DFT results

MnAu2Zn (space group Fm-3m), (110) surface, 8.9 Å film
functional: r2SCAN
remark: doubtful
spin polarization near the Fermi level: -6.90 %

Ce4Rh12Si (space group Im-3m), neutral Rh vacancy (12-fold site), 34-atom cell
functional: r2SCAN
mean outward relaxation of the nearest neighbours around the defect: -0.058 Å
maximum atomic displacement in the host lattice: 0.135 Å

Li3BrI2 (space group Imm2), (010)-oriented surface, 13.1 Å thin film
functional: PBEsol
electron affinity χ: 2.4 eV

MgRu2Al3, (110) film, about 9 Å thick (on the ordered crystal's own axes), with In for the outermost Al
functional: LDA
remark: doubtful
mean density of states in a window of roughly ±0.2 eV centred on E_F: 0.670 states/eV per atom

Ni6In2BiSb (space group P-6m2)
functional: r2SCAN+SOC
mean density of states in a window of roughly ±0.4 eV centred on E_F: 0.583 states/eV per atom

MgCdHg8S8Se2 (space group C2)
functional: HSE06
calculated VBM–CBM gap: 0.6 eV

In (space group Im-3m)
functional: OFR2
calculated VBM–CBM gap: 0.0 eV
observed: In (I4/mmm): band gap 0 eV (a metal, no gap)

RuO2 (ruthenium oxide) (space group P4_2/mnm), point defect Se_O, substitution level 1/16
functional: HSEsol
mean density of states in a window of roughly ±0.4 eV centred on E_F: 0.288 states/eV per atom

Ba2PdPH (space group P21/m)
functional: AM05
ΔE_f: -0.9 eV atom⁻¹

Ta3MoS6Se2 (space group Imm2), N substituting for S (site 2 of 3), 1 in 12
functional: HSE06+D3(BJ)
mean density of states in a window of roughly ±0.4 eV centred on E_F: 0.276 states/eV per atom

MgAl2O4 spinel (space group Fd-3m), Co substituting for Mg, 1 in 8
functional: PBEsol
calculated highest occupied to lowest unoccupied eigenvalue gap: 1.284 eV

TaMo7Ga4C4 (tantalum molybdenum gallium carbide) (space group P-6m2), pair in the middle configuration
functional: r2SCAN+SOC
remark: doubtful: it includes the strain energy of another functional's geometry
E(pair) − E(isolated defects): -0.071 eV

δ-Al3Ni2, point defect Hg_Al (11-fold site), substitution level 1/18
functional: PBEsol
mean density of states in a window of roughly ±0.4 eV centred on E_F: 0.312 states/eV per atom

BaLaPd2Sb2 (barium lanthanum palladium antimonide) (space group P-3m1)
functional: PBEsol
compression modulus: 70 GPa

intermetallic YCuAl2 (space group C2/m)
functional: HSE06
mean density of states in a window of roughly ±0.4 eV centred on E_F: 0.418 states/eV per atom

SrTaNO2 (space group Pm), neutral O vacancy (site 2 of 6), 30-atom cell, from the pure elements
functional: r2SCAN
energy of formation: 6.4 eV